DFT results

- LaSi2NbO8 (100) surface (I-4m2, tetragonal), 3.4 Å thick: DFT (PBEsol) ionisation energy 6.75 eV
- BaScGeSi (010) surface (Amm2, orthorhombic), 4.3 Å thick: DFT (PBE) surface energy 1.01 J m-2
- BAs (P63/mmc, hexagonal), free-standing 2D crystal, 3 ML: DFT-LDA ionisation energy 5.21 eV
- IrRh (110) surface (Pmmm, orthorhombic), 4.4 Å thick: DFT (PBE) surface energy 2.17 J m-2
- MnCo3 (Pmmm, orthorhombic): r2SCAN meta-GGA magnetization M 2.15 μB/atom [experimental value: Co0.75Mn0.25 (alloy, Fm-3m): saturation moment per atom = 0.5 μB (magnetisation)]
- 6H-ZnS (10-10) surface, 11.1 Å thick: HSE06@PBE conduction band minimum below the vacuum level 3.91 eV [experimental value: ZnS (phase not stated): electron affinity = 3.9 eV (300 K)]
- ordered SnS0.75Se0.25 (Pm, monoclinic), free-standing 2D crystal, 2 ML: DFT-LDA (remark: doubtful) conduction band minimum below the vacuum level 3.85 eV
- Ga5P3NAs (Cm, monoclinic): DFT (PBE) ρ_calc 4.577 g/cm³, nearest-neighbor distance averaged over all atoms 2.237 Å, length of lattice vector a 12.58 Å, cell parameter along the b axis 3.803 Å, c 9.284 Å, angle between the a and c axes of the conventional cell 120.0 °
- Hf4NbC5 (I4/mmm, tetragonal), point defect O_{C} (next to 5 Hf and 1 Nb), 20% O substitution: SCAN density of electronic states g(E) within roughly 0.4 eV on either side of the Fermi level 0.225 states/eV per atom
- ZrPt, (001) film, about 8 Å thick, with Si for the outermost Pt: DFT-LDA density of electronic states g(E) within roughly 0.2 eV on either side of the Fermi level 0.893 states/eV per atom
- MgO, slab model of the (10-10) surface, ~14 Å thick, outermost Mg replaced by Cd: DFT (PBEsol) conduction band minimum below the vacuum level 3.99 eV
- monoclinic Ag2Te: DFT (PBEsol) (remark: doubtful) density of electronic states g(E) within roughly 0.4 eV on either side of the Fermi level 0.088 states/eV per atom